Simulation summary

Formula	Space group	System	observed	Theory	Remark	Result
titanium molybdenum nitride (TiMoN₂)	#166	-	-	r2SCAN	-	a 2.997 Å; c lattice constant 15.10 Å; ρ_calc 7.286 g/cm^3; mean distance to the closest neighbouring atom 2.115 Å
Ti-Mn-Co-Ga compound TiMnCoGa	#216	-	-	r2SCAN	doubtful	theoretical bandgap energy 0.00 eV
Sc-Ir-Zn compound Sc₄Ir₂Zn	#166	-	-	HSE06	doubtful: it includes the strain energy of another functional's geometry	heat of formation -0.86 eV/atom
Mn3Co4Pb	P4/mmm	-	-	SevenNet-l3i5 (machine-learned potential)	doubtful: it relaxed to a cell whose proportions differ from the given one's by over 8%	heat of formation 0.18 eV/atom
TaHf₃C₂N₂	#166	-	-	BEEF-vdW	doubtful: it includes the strain energy of another functional's geometry	heat of formation -1.29 eV/atom
Y3CoAl3Si2	P-62m	+1.5% shear strain between [0001] and [1-100]	-	HSE06	-	theoretical bandgap energy 0.00 eV
Hg₃Sn₂Se₂Te₃	#12	-	-	r2SCAN-L	doubtful: it includes the strain energy of another functional's geometry	heat of formation -0.16 eV/atom
lithium silver gallium selenide (LiAgGa₂Se₄)	#82	-	-	PBEsol	-	Debye temperature (elastic) 220.7 K
YbCl2	Pnnm	-	YbCl2 (Pbca): volume = 25.61 Å³/atom (diffraction)	MS-PBEl	-	cell volume per atom 28.3 Å³/atom
Sn₃Ge₄Si₃	#44	-	-	SevenNet-0 (machine-learned potential)	-	frequency of the lowest Γ-point optical mode (negative values denote imaginary frequencies) 36.13 cm⁻¹
yttrium indium selenide (Y₇In₂Se₃)	#12	ε_biax = +3% in the (001) plane	-	PBEsol	doubtful: the average over energy may be far from the value at the Fermi level itself, and can even change the other way	DOS within ~0.4 eV of EF 0.854 states/eV per atom
CdCu₂GeTe₄	#1	-	-	PBEsol	-	cell volume per atom 28.3 Å³/atom
BiAg₂SbS₂Cl₄	#38	-	-	BEEF-vdW	-	hole effective mass (harmonic mean over directions) 0.989 m₀; median optical transition energy 4.655 eV
magnesium zinc sulfide (Mg₅Zn₃S₈)	#6	-	-	PBEsol	-	hole effective mass (harmonic mean over directions) 0.585 m₀
WSe₂ (tungsten diselenide)	#187	ε_biax = +3% in the (0001) plane	unstrained WSe2 (P63/mmc): volume = 20.26 Å³/atom (diffraction)	r2SCAN+rVV10	-	cell volume per atom 22.3 Å³/atom
In3PAs2	Imm2	-0.8% biaxial strain in the (001) plane	unstrained In3PAs2 (alloy, F-43m): band gap = 0.7 eV (0 K, transmission edge and photoluminescence)	HSE06	-	theoretical min. direct gap 0.702 eV